* monoclinic O2S3Sb2Sr2 (#12): r²SCAN+rVV10 cell volume per atom 21.6 A^3/atom
* tetragonal NbSc4Si4V3 (#121): DFT (PBEsol) cell volume per atom 16.6 A^3/atom
* tetragonal Ge5Si (#119): GFN1-xTB (tight binding) cell volume per atom 23.9 A^3/atom
* orthorhombic B2CrV (#38), at 5 GPa: r²SCAN+rVV10 cell volume per atom 8.4 A^3/atom
* tetragonal AlAs2Ga2P (#119): HSEsol cell volume per atom 21.6 A^3/atom
* BiGaF6 (R-3), +0.5% biaxial strain in the (11-20) plane: DFT (PBEsol) cell volume per atom 15.4 A^3/atom
* monoclinic AsBePSn (#9): r2SCAN meta-GGA cell volume per atom 21.0 A^3/atom
* monoclinic SeTeW (#6): optB88-vdW cell volume per atom 24.8 A^3/atom
* orthorhombic CNbV2 (#63): vdW-DF3-opt1 cell volume per atom 11.7 A^3/atom
* stannite Cu2ZnGeSe4 (I-42m): HISS cell volume per atom 21.8 A^3/atom; vs lab value: volume = 21.73 Å³/atom (diffraction)
* monoclinic GaIn2Na3O6 (#12): r2SCAN meta-GGA cell volume per atom 11.9 A^3/atom
* orthorhombic Bi6Cd4O13 (#38): DFT (PBEsol) cell volume per atom 15.6 A^3/atom